First-principles data

Calculations on NbH (Cccm) with LDA yield a calculated electronic band gap of 0.00 eV. With TASK, we obtain for tetragonal PtTiZr (I4mm) a density of states within about 0.2 eV of the Fermi energy of 0.496 states/eV per atom and an average Fermi velocity of 5.488 10⁵ m/s. With GFN1-xTB (tight binding), we obtain for 2H-InAs a cell volume per atom of 28.1 Å³ per atom. In the lab, InAs (F-43m) shows a volume of 27.79 Å³/atom (diffraction). With WC, we obtain for tetragonal CuAl₂Mo (P4/mmm) (remark: doubtful) an average Fermi velocity of 5.218 10⁵ m/s. With LDA, we obtain for LiIrSe2 (P-3m1) (remark: without LO-TO splitting) a maximum zone-center phonon frequency (no LO-TO splitting) of 340 cm-1. Calculations on trigonal Nb₃Ta₂TiN₆ (P3m1) with r²SCAN+D3(BJ) yield a density of states within about 0.4 eV of the Fermi energy of 0.277 states/eV per atom. Calculations on tetragonal Rh (I4/mmm) with LDA yield a density of states within about 0.2 eV of the Fermi energy of 1.463 states/eV per atom and an average Fermi velocity of 5.317 10⁵ m/s. With MACE-MPA-0 (machine-learned potential), we obtain for tetragonal HfBaLi₂O₄ (I4̄2m) an E_form of -2.82 eV/atom. With PBEsol, we obtain for tetragonal Al₃Ni₂Rh (P4/mmm) a cell volume per atom of 12.2 Å³ per atom. With r2SCAN, we obtain for rhombohedral PbIn₂CaBr₆ (R3) an E_form of -1.40 eV/atom. With r²SCAN+D3(BJ)-ATM+SOC, we obtain for Bi2SiO5 (Cmc21) (-3% uniaxial strain along [100]) an energy relative to the unstrained structure of 3.688 meV per atom and a uniaxial stress σ (positive in tension) of -2.784 GPa. With PBEsol, we obtain for rhombohedral MgPb₃Se₂Te₂ (R3m) a calculated lowest direct bandgap of 0.523 eV.